First-principles data

Co2MoNb2Ta in Fmm2; PBEsol (remark: without LO-TO splitting); highest zone-center phonon frequency: 341 cm⁻¹
AgCa4 in I4/m; HSE06 (remark: without LO-TO splitting); highest zone-center phonon frequency: 166 cm⁻¹
Cl6Cs2InLi in P-3m1, +1.5% uniaxial strain along [1-100]; PET-OMat-S (machine-learned potential) (remark: without LO-TO splitting); highest zone-center phonon frequency: 310 cm⁻¹ [lab value: unstrained Cl6Cs2InLi (R-3m): highest zone-centre phonon 321 cm⁻¹ (powder, Raman)]
B19 PtV in Pmma, +1.6% uniaxial strain along [010]; r²SCAN (remark: without LO-TO splitting); highest zone-center phonon frequency: 255 cm⁻¹
CoHfNiSi2 in I-4m2; HSE12 (remark: without LO-TO splitting); highest zone-center phonon frequency: 504 cm⁻¹
Hg4Se3Te in Cm; PET-MAD-S 1.6 (machine-learned potential) (remark: without LO-TO splitting); highest zone-center phonon frequency: 170 cm⁻¹
Al2As4In5P3 in R3m, +2.25% shear strain between [1-100] and [0001]; PBEsol (remark: without LO-TO splitting); highest zone-center phonon frequency: 426 cm⁻¹
CsNaMoCl6 in P312, +2.4% biaxial strain in the (0001) plane; r²SCAN (remark: without LO-TO splitting); highest zone-center phonon frequency: 324 cm⁻¹